Experimentally, Te (P3121) has a volume of 33.94 Å³/atom (diffraction).
Task: estimate the PBE+D3(BJ) result for trigonal tellurium.
Answer: volume per atom 31.7 Å³/atom

Task: estimate the PBE result for PtNi5 [Cmmm].
Answer: volume per atom 11.8 Å³/atom

Q: What does PBE+D3(BJ) give for Au1 Cl4 Sc1 [C2/m] (at 3 GPa)?
A: The volume per atom is 22.3 Å³/atom.

Experimentally, unstrained HgS (P3221) has a volume of 23.55 Å³/atom (diffraction).
Task: estimate the PBE+D3(BJ) result for alpha-mercury(II) sulfide (-2.25% biaxial strain in the (10-10) plane).
Answer: volume per atom 23.2 Å³/atom

Q: What does GFN1-xTB (tight binding) give for NbMoS3Se [P3m1] (at 0.5 GPa) (remark: doubtful: it relaxed to a cell whose proportions differ from the given one's by over 8%)?
A: The volume per atom is 17.2 Å³/atom.

Q: What does rigid-ion Morse (force field) give for O8 Ti3 Zr1 [C2/m] (at 6 GPa)?
A: The volume per atom is 10.8 Å³/atom.

Experiment gives Ge1 O8 Zr3 (I-42m) a volume of 10.91 Å³/atom (diffraction).
Q: What does rigid-ion Morse (force field) give for Ge1 O8 Zr3 [Immm]?
A: The volume per atom is 12.0 Å³/atom.

Q: What does MACE-MPA-0 (machine-learned potential) give for Mo1 Nb1 S6 V2 [R3] (+1.5% biaxial strain in the (0001) plane)?
A: The volume per atom is 17.2 Å³/atom.

Task: estimate the PET-OMat-S (machine-learned potential) result for Bi1 Na2 Sb1 Sc1 [P4/nmm] (+0.8% biaxial strain in the (001) plane).
Answer: volume per atom 31.9 Å³/atom

Q: What does PET-OMat-S (machine-learned potential) give for Ge1 Si1 [P6₃/mmc] (at 4.5 GPa)?
A: The volume per atom is 17.2 Å³/atom.

Task: estimate the SevenNet-l3i5 (machine-learned potential) result for Ag1 Au6 In2 Pd1 [P3m1].
Answer: volume per atom 20.8 Å³/atom

Q: What does SevenNet-l3i5 (machine-learned potential) give for Cl2 Mg1 Na4 Te2 [I4/mmm] (-2.25% uniaxial strain along [110])?
A: The volume per atom is 25.8 Å³/atom.

When MnRuAs (P-62m) is measured, the volume is 14.76 Å³/atom (diffraction).
Q: What does LAK give for MnRuAs [P-62m]?
A: The volume per atom is 15.3 Å³/atom.

Q: What does PBEsol give for Al4 N1 P1 Sb2 [R3m]?
A: The volume per atom is 21.7 Å³/atom.

Q: What does r²SCAN+SOC give for ThSbS [P4/nmm]?
A: The volume per atom is 25.2 Å³/atom.

As measured, Ni (Fm-3m) has a volume of 10.94 Å³/atom (293 K, diffraction).
Task: estimate the LDA result for Ni [Fm-3m].
Answer: volume per atom 10.0 Å³/atom